r2SCAN predicts that W3Ba4O12 in R-3m has a volume of 14.0 Å3/atom.

r2SCAN+rVV10 predicts that BePb26S27 in R3m has a volume of 26.2 Å3/atom.

In experiments on FePO4 (P3121), the volume is 13.62 Å³/atom (173 K, diffraction). HSE06 predicts that alpha-quartz-type FePO4 has a volume of 14.6 Å3/atom.

r2SCAN+rVV10 predicts that Li5Ti7Os6 in P4/mmm has a volume of 16.3 Å3/atom.

r2SCAN predicts that Li2Ba3H4OCl2 in I4/mmm has a volume of 17.9 Å3/atom.

r2SCAN predicts that Heusler InMnPd2 has a volume of 16.2 Å3/atom.

r2SCAN+rVV10 predicts that Cd3ZnTe4 in P-43m has a volume of 32.9 Å3/atom.

Measurements on MnCuO2 (C2/m) find a volume of 11.38 Å³/atom (diffraction). r2SCAN predicts that monoclinic MnCuO2 has a volume of 11.4 Å3/atom.

r2SCAN gives ZnRhTi in P-3m1 a volume of 14.4 Å3/atom.

r2SCAN predicts that ordered GaSb0.125As0.875 in R3m has a volume of 23.5 Å3/atom.

r2SCAN gives Y2Zr4O11 in Cm a volume of 12.2 Å3/atom.

r2SCAN+U gives LaBi11W4Te4O42 in P1 a volume of 13.4 Å3/atom.

r2SCAN+rVV10 predicts that BiSr4LiTe3 in P-3m1 has a volume of 34.6 Å3/atom.

HSE06 predicts that SnBa3Te4 in R3m has a volume of 42.7 Å3/atom.

As measured, Li3BN2 (P42/mnm) has a volume of 9.45 Å³/atom (diffraction). r2SCAN predicts that alpha-Li3BN2 has a volume of 9.3 Å3/atom.

In the lab, InN (P63mc) shows a volume of 15.39 Å³/atom (diffraction). r2SCAN predicts that hexagonal InN has a volume of 15.6 Å3/atom.

r2SCAN predicts that Co3Mn2Ge in Cmmm has a volume of 11.6 Å3/atom.

r2SCAN gives Sn3ZnO7 in P-1 a volume of 11.9 Å3/atom.

r2SCAN predicts that Bi3LaO6 in Ia-3 has a volume of 17.5 Å3/atom.

r2SCAN predicts that Ca3BO3As in P6_3/mmc has a volume of 16.8 Å3/atom.

r2SCAN+rVV10 gives BeSiP2 in Pna21 a volume of 16.6 Å3/atom.

When Au2Nb (P6/mmm) is measured, the volume is 16.89 Å³/atom (diffraction). BEEF-vdW gives Au2Nb in P6/mmm a volume of 17.9 Å3/atom.

r2SCAN predicts that Nb3TiO4 in P-3m1 has a volume of 10.8 Å3/atom.

r2SCAN predicts that NaSr2LaBe8N8 in P422 has a volume of 11.5 Å3/atom.

r2SCAN gives Al7GaOs5 in I4mm a volume of 13.7 Å3/atom.

r2SCAN+rVV10 gives Cd6Mg2Ca in Immm a volume of 22.7 Å3/atom.

r2SCAN+rVV10 gives SnAu5PtRb6Sb3 in Pm a volume of 32.4 Å3/atom.

r2SCAN predicts that Zr2YN5 in P4/mmm has a volume of 13.8 Å3/atom.

r2SCAN predicts that In17Ir4La19 in P4/m has a volume of 29.2 Å3/atom.

r2SCAN predicts that Rh5NbSe in P4/mmm has a volume of 15.1 Å3/atom.

Experiment gives Be2BO3F (C2/c) a volume of 10.13 Å³/atom (diffraction). r2SCAN gives Be2BO3F in Pbca a volume of 9.3 Å3/atom.

r2SCAN+rVV10 predicts that GaCuTeS in Cc has a volume of 22.4 Å3/atom.